Compound; Symmetry; Case; Functional; Remark; Result; experiment
CrVO2F4; P3_1; -; DFT-r2SCAN; -; largest spin moment on one atom 2.210 μB; -
WMoS4; P-6m2; -; DFT-HSE06; -; calculated smallest direct gap 1.956 eV; WMoS4 (alloy, P63/mmc): smallest direct gap = 1.92 eV (80 K, reflectance)
SiGe; Ama2; -1% uniaxial strain along [010]; Tersoff (force field); without LO-TO splitting; highest zone-center phonon frequency 500 cm⁻¹; Si0.5Ge0.5 (diamond-type random alloy, Fd-3m): highest zone-centre phonon = 490 cm⁻¹ (film, 300 K, Raman scattering)
MgZn2O3; P-3m1; -; HSEsol; -; calculated smallest direct gap 3.382 eV; MgZn2O3 (alloy, P63mc): band gap = 3.99 eV (film, optical transmission)
GaB3N2As2; Pmm2; -; rev-vdW-DF2; doubtful: the gap is so narrow that the bands may be inverted; hole mass (harmonic mean over directions) 0.287 m_e; -
Hg3ZnSeTe3; R3m; -; AM05; -; calculated band gap 0.00 eV; -
GaAlN2; R-3m; -; PET-OMAD-S (machine-learned potential); -; "elastic constant C44 128.9 GPa; Poisson's ratio (Hill average) 0.239; longitudinal speed of sound in a polycrystal 8.923 km/s; transverse speed of sound in a polycrystal 5.227 km/s; elastic Debye temperature 834.0 K"; -
CaZnO2; R-3m; R-3m atomic arrangement with 38% mixed pairs; DFT (LDA); doubtful: it includes the strain energy of another functional's geometry; energy relative to the R-3m order with 25% unlike pairs -6.420 meV/atom; -
Sc4Co7Ge6; Im-3m; [111] axis strained uniaxially by -0.8%; PET-OMAD-S (machine-learned potential); -; "energy relative to the unstrained cell 0.688 meV/atom; uniaxial stress, positive in tension -2.024 GPa"; -
Mg2ZnO3; C2/m; -3% biaxial strain in (001), no Poisson relaxation; DFT-PBEsol; doubtful; hole mass (harmonic mean over directions) 1.408 m_e; -
RuMo4; I4/mmm; -; SevenNet-0 (machine-learned potential); doubtful: it relaxed to a cell whose proportions differ from the given one's by over 8%; volume 15.7 Å³ per atom; -
Sr2TiNbO6; P4/mmm; -2% isotropic strain within the (001) plane; DFT-PBE; -; "lattice constant a 3.927 Å; lattice constant c 8.104 Å; density 5.475 g/cm³; mean distance to the nearest neighbour 2.128 Å; shortest distance from Sr to its first shell of neighbours 2.730 Å; longest distance from Sr to its first shell of neighbours 2.915 Å"; -